Simulation summary

We ran HSE06 on ZrTiV3Ir (R3m) and found that its V/N is 15.5 Å³ per atom.
When GeHfO3 (Pm-3m) (at 9 GPa) is calculated with TASK (remark: doubtful), the hole effective mass (harmonic mean over directions) is 1.441 m₀.
We ran LDA on MoF$_{6}$ (R$\bar{3}$) (on the lattice of ReF6) and found that its calculated bandgap is 4.17 eV.
We ran HSE06 on FeCaOS (Cmc2$_{1}$) and found that its calculated bandgap is 2.61 eV. Experimentally, FeCaOS (polar hexagonal layered, CaZnOS type, P63mc) has a band gap of 1.43 eV (powder, diffuse reflectance UV-visible spectroscopy).
We ran GGA-PBEsol on Nb5Mo3 (P4/mmm) (-2.4% uniaxial strain along [001], other dimensions held) and found that its calculated bandgap is 0.00 eV.
When CoLaSb$_{2}$ (P4/nmm) is calculated with mBEEF, the density of states within about 0.2 eV of the Fermi energy is 0.511 states/eV per atom, the spin polarization near E$_{F}$ is -28.89 % and the max. atomic spin moment m$_{s}$ is 1.333 Bohr magnetons.
We ran PET-OMat-S (machine-learned potential) on Ni$_{8}$MoV (P4/m) (-1.6% uniaxial strain along [100]) and found that its energy relative to the unstrained structure is 1.521 meV atom⁻¹ and its uniaxial tensile stress (negative in compression) is -2.607 GPa.
We ran GGA-PBEsol on Ni$_{3}$FeTi$_{4}$ (P4/mmm) (on the lattice of Ti4FePd3) and found that its density of states within about 0.2 eV of the Fermi energy is 1.217 states/eV per atom.
We ran DD-RSH-CAM on anatase TiO$_{2}$ (I4$_{1}$/amd) (+2.25% shear strain between [001] and [100]) and found that its calculated E$_{g}$ (direct) is 4.952 eV. In experiments on unstrained TiO2 (anatase, I41/amd), the smallest direct gap is 3.98 eV (experiment quoted from earlier work).
When Ga$_{3}$Al$_{2}$N$_{3}$As$_{2}$ (C2) is calculated with SevenNet-0 (machine-learned potential), the V/N is 15.5 Å³ per atom.
When Y2O2Te (I4/mmm) (+1% biaxial strain in the (110) plane) is calculated with EV93, the ε$_{∞}$ (isotropic average) is 6.945 and the static refractive index n(0) averaged over directions is 2.635.
When Ca2Au2Cu3 (C2/m) (+2.4% uniaxial strain along [001], other dimensions held) is calculated with r²SCAN, the density of states within about 0.2 eV of the Fermi energy is 0.298 states/eV per atom, the energy relative to the unstrained structure is 3.113 meV atom⁻¹ and the uniaxial tensile stress (negative in compression) is 2.442 GPa.
When RuKO$_{3}$ (R$\bar{3}$) (+4.5% biaxial strain in the (0001) plane, other dimensions held) is calculated with r²SCAN (remark: doubtful), the energy relative to the unstrained structure is 52.48 meV atom⁻¹.
We ran MACE-MPA-0 (machine-learned potential) on α-NbO$_{2}$ (I4$_{1}$/a) (-0.5% biaxial strain in the (001) plane) and found that its energy relative to the unstrained structure is 0.555 meV atom⁻¹ and its mean in-plane stress σ$_{∥}$ (positive = tensile) is -1.440 GPa.
When Li$_{2}$CaSiTe$_{4}$ (I$\bar{4}$2m) is calculated with PET-OMat-S (machine-learned potential), the V/N is 29.3 Å³ per atom.
When Tl$_{12}$Mn (Im$\bar{3}$) is calculated with r²SCAN, the calculated bandgap is 0.00 eV.